DFT results

According to HSE06, CaSiF6 (R-3) (+1% uniaxial strain along [0001]) has an absorption edge at α = 10 μm⁻¹ of 10.97 eV, a R at 589 nm of 1.702 %, a n at 589 nm of 1.300, an imaginary part of the refractive index at 589 nm of 0.000, a n at 193 nm of 1.337 and an imaginary part of the refractive index at 193 nm of 0.000.
At the DSH level, LuYH2O2S2 (Pm, monoclinic) ((001)-plane biaxial strain: +1.2%) shows an absorption edge at α = 10 μm⁻¹ of 5.406 eV, a R at 589 nm of 12.48 %, a n at 589 nm of 2.092, an imaginary part of the refractive index at 589 nm of 0.000, a n at 193 nm of 2.882 and an imaginary part of the refractive index at 193 nm of 0.826.
According to HSE06, SrCu2SiSe4 (I222) has an absorption edge at α = 10 μm⁻¹ of 3.066 eV, a R at 589 nm of 21.97 %, a n at 589 nm of 2.764, an imaginary part of the refractive index at 589 nm of 0.033, a n at 193 nm of 2.512 and an imaginary part of the refractive index at 193 nm of 1.768.
At the HSE06 level, TiCdSi2O7 (C2, monoclinic) (using the CdZrSi2O7 cell parameters) shows an absorption edge at α = 10 μm⁻¹ of 4.449 eV, a R at 589 nm of 9.965 %, a n at 589 nm of 1.923, an imaginary part of the refractive index at 589 nm of 0.000, a n at 193 nm of 1.907 and an imaginary part of the refractive index at 193 nm of 0.577.
According to revPBE0, stannite CZGS (+4.5% [001]/[100] shear strain) has an absorption edge at α = 10 μm⁻¹ of 3.131 eV, a R at 589 nm of 21.46 %, a n at 589 nm of 2.726, an imaginary part of the refractive index at 589 nm of 0.000, a n at 193 nm of 2.679 and an imaginary part of the refractive index at 193 nm of 1.619. Measurements on unstrained Cu2ZnGeS4 (I-4) find a refractive index of 2.65 (at 886 nm, variable-angle spectroscopic ellipsometry).
At the HSE06 level, Ga2MgGeO6 (R-3, rhombohedral) shows an absorption edge at α = 10 μm⁻¹ of 6.194 eV, a R at 589 nm of 7.743 %, a n at 589 nm of 1.771, an imaginary part of the refractive index at 589 nm of 0.000, a n at 193 nm of 2.026 and an imaginary part of the refractive index at 193 nm of 0.162.
At the TPSS level, SnHf3Cd4O12 (P-1, triclinic) shows an absorption edge at α = 10 μm⁻¹ of 3.763 eV, a R at 589 nm of 15.80 %, a n at 589 nm of 2.320, an imaginary part of the refractive index at 589 nm of 0.000, a n at 193 nm of 2.434 and an imaginary part of the refractive index at 193 nm of 1.332.
According to v2-sregTM, Ca4HfPtO8 (P2/m) has an absorption edge at α = 10 μm⁻¹ of 3.500 eV, a R at 589 nm of 15.83 %, a n at 589 nm of 2.321, an imaginary part of the refractive index at 589 nm of 0.024, a n at 193 nm of 2.152 and an imaginary part of the refractive index at 193 nm of 0.992.
According to r²SCAN+D3(BJ), AuS2Cl (C2221) has an absorption edge at α = 10 μm⁻¹ of 1.501 eV, a R at 589 nm of 46.23 %, a n at 589 nm of 3.522, an imaginary part of the refractive index at 589 nm of 2.398, a n at 193 nm of 2.016 and an imaginary part of the refractive index at 193 nm of 1.232.
At the HLE17 level, LaTaN2O (Fmmm) (started as C2/m) shows an absorption edge at α = 10 μm⁻¹ of 1.477 eV, a R at 589 nm of 37.91 %, a n at 589 nm of 3.626, an imaginary part of the refractive index at 589 nm of 1.401, a n at 193 nm of 2.289 and an imaginary part of the refractive index at 193 nm of 0.929.
At the r2SCAN level, Sc4BaO7 (Pmn2_1, orthorhombic) (using the BaGa4O7 cell parameters) shows an absorption edge at α = 10 μm⁻¹ of 5.213 eV, a R at 589 nm of 11.60 %, a n at 589 nm of 2.033, an imaginary part of the refractive index at 589 nm of 0.000, a n at 193 nm of 2.824 and an imaginary part of the refractive index at 193 nm of 0.848.
At the r2SCAN level, CdSe (cadmium selenide) (I-43m, cubic) shows an absorption edge at α = 10 μm⁻¹ of 2.697 eV, a R at 589 nm of 19.09 %, a n at 589 nm of 2.521, an imaginary part of the refractive index at 589 nm of 0.257, a n at 193 nm of 1.494 and an imaginary part of the refractive index at 193 nm of 1.149. In experiments on CdSe (wurtzite, P63mc), the refractive index is 2.55 (at 860 nm).